Calculated properties

According to DFT (PBE), hexagonal Mn6GaBi (space group P-6m2, hexagonal) has a formation energy per atom of 0.23 eV per atom.
At the DFT (PBEsol) level, tetragonal HfZr2TiO8 (space group I-4, tetragonal) shows a theoretical smallest valence-to-conduction band gap at the same k-point of 3.483 eV.
At the MACE-MPA-0 (machine-learned potential) level, rhombohedral ordered GeS0.5Te0.5 (space group R3m, rhombohedral) ((10-10)-plane biaxial strain: +1%) shows a cell volume per atom of 25.0 Å3/atom.
At the PW91 level, trigonal Cu2InGaO4 (space group P-3m1, trigonal) (remark: doubtful) shows a reciprocal of the direction-averaged inverse hole effective mass of 3.105 m₀.
At the DFT (r2SCAN) level, TaNb2N3 (space group Immm) shows a cell volume per atom of 10.8 Å3/atom.
According to DFT (PBEsol), InAl2Sb3 (space group P3m1) has a unit-cell parameter a of 4.446 Å, a unit cell dimension c of 10.87 Å, a theoretical density of 4.766 g/cc, a mean nearest-neighbour (NN) spacing of 2.690 Å, a shortest center-to-vertex distance in the Sb coordination polyhedron of 2.658 Å and a d_max from Sb to its first coordination shell of 2.814 Å.
At the DFT (PBEsol) level, orthorhombic Ti2TaVSi4 (space group Pmmm, orthorhombic) (-1.2% strain applied along the [100] axis) shows a theoretical energy band gap of 0.00 eV.
At the DFT (r2SCAN) level, tetragonal Au4NCl (space group I-4m2, tetragonal) shows a formation energy per atom of 0.55 eV per atom.
At the SevenNet-l3i5 (machine-learned potential) level, PbTeO3 (space group P21/m) shows a lowest ω_opt(Γ) (< 0 if imaginary) of -33.08 cm⁻¹.
According to DFT (PBE), monoclinic RuIrCo2 (space group C2/m, monoclinic) (-1.6% strain applied along the [010] axis) has a d_max from Co to its first coordination shell of 2.673 Å and an average transverse strain of 0.399 %.
At the PET-OMat-S (machine-learned potential) level, rhombohedral ordered Zr0.8Ti0.2N (space group R-3m, rhombohedral) (+1% biaxial strain in (0001), no Poisson relaxation) shows a ΔE vs. the undeformed cell of 3.886 meV/atom and a mean biaxial stress (tension positive) of 5.237 GPa.
At the DFT (PBEsol) level, cubic Hg2Sn (space group Fm-3m, cubic) shows a cell volume per atom of 27.3 Å3/atom.
According to DFT (PBEsol), rutile GeO2 (space group P42/mnm, tetragonal) ((001)-plane biaxial strain: +1.2%) has an ε⊥ (normal to the (001) plane) of -0.711 %.
At the DFT (PBEsol) level, monoclinic In3AlSb2As2 (space group C2, monoclinic) shows a compression modulus of 51 GPa.
According to DFT (PBE), L12 ScAl3 (remark: without LO-TO splitting) has an ω_max(Γ) of 329 cm⁻¹.
According to DFT (LDA), cubic Ni (space group Fm-3m, cubic) has a near-Fermi-level density of states (DOS, window half-width ≈ 0.2 eV) of 1.631 states/eV per atom, an average electron speed at the Fermi level of 2.907 10⁵ m/s, a spin polarization P close to the Fermi level of -77.77 %, a G_VRH of 117.5 GPa, a VRH-averaged elastic modulus E of 306.2 GPa and a second-order elastic constant C11 of 356.1 GPa. As measured, Ni (Fm-3m) has a shear modulus of 76 GPa (typical value), a Young's modulus of 205 GPa (fcc, polycrystal) and a C11 of 250 GPa (single crystal, 298 K, demagnetised).
At the LAK level, hexagonal Ti3GeS4O (space group P-6m2, hexagonal) shows a near-Fermi-level density of states (DOS, window half-width ≈ 0.2 eV) of 0.599 states/eV per atom.
At the HSEsol level, trigonal LiNiO6Br (space group P312, trigonal) shows a theoretical smallest valence-to-conduction band gap at the same k-point of 2.886 eV.
According to PBEsol0, hexagonal LiNa2CuSe2 (space group P-6m2, hexagonal) ((0001)-plane biaxial strain: -0.5%) has a theoretical energy band gap of 2.16 eV.
At the PET-OMAD-S (machine-learned potential) level, Hf2Rh (space group I4/mcm) (+1% biaxial strain in the (100) plane) shows a ΔE vs. the undeformed cell of 1.208 meV/atom and a mean biaxial stress (tension positive) of 1.045 GPa.
According to PBEsol+U, LuZn3PAs2 (space group P-6m2) (+0.5% uniaxial strain along [0001]) (remark: doubtful) has a reciprocal of the direction-averaged inverse hole effective mass of 0.191 m₀.
According to DFT (PBE), trigonal W2Sn2SSe7 (space group P3m1, trigonal) has a near-Fermi-level density of states (DOS, window half-width ≈ 0.4 eV) of 0.246 states/eV per atom.
At the vdW-DF2 level, HfSn2GeO8 (space group Cm) (remark: doubtful) shows a reciprocal of the direction-averaged inverse hole effective mass of 6.668 m₀.
According to DFT (PBEsol), tetragonal V2Al5 (space group P4/mbm, tetragonal) ((001)-plane biaxial strain: -0.5%) has an ε⊥ (normal to the (001) plane) of 0.167 %.
According to revPBE, Mg2CdZnO4 (space group P3m1) (P3m1 order with 10% unlike pairs) has a theoretical energy band gap of 0.86 eV.
At the r²SCANh level, hexagonal Lu2GaScO6 (space group P-6m2, hexagonal) shows a theoretical energy band gap of 4.43 eV.
According to DFT (r2SCAN), hexagonal Ti4AlInN2 (space group P-6m2, hexagonal) has a near-Fermi-level density of states (DOS, window half-width ≈ 0.2 eV) of 0.471 states/eV per atom.
According to PET-OMAD-S+D3(BJ) (machine-learned potential), monoclinic InTaCl8 (space group P2, monoclinic) has a formation energy per atom of -1.29 eV per atom.
At the DFT (PBEsol) level, beta-K2SO4-type Ba2SiO4 (remark: doubtful) shows a shortest center-to-vertex distance in the Ba coordination polyhedron of 2.594 Å.
At the GLLB-SC level, monoclinic GaAl2N3 (space group Cm, monoclinic) shows a theoretical smallest valence-to-conduction band gap at the same k-point of 4.952 eV. When GaAl2N3 (alloy, P63mc) is measured, the band gap is 4.87 eV (film, optical transmittance and reflectance).
At the r²SCAN+rVV10 level, rhombohedral graphite (C) ((0001)-plane biaxial strain: -2%) (remark: without LO-TO splitting) shows an ω_max(Γ) of 1712 cm⁻¹. In experiments on unstrained C (diamond, Fd-3m), the highest zone-centre phonon is 1332.3 cm⁻¹ (triply degenerate, only first-order mode, Raman).
At the PET-MAD-S 1.6 (machine-learned potential) level, hexagonal Re (space group P63/mmc, hexagonal) (+1% strain applied along the [0001] axis) shows a lowest ω_opt(Γ) (< 0 if imaginary) of 79.31 cm⁻¹.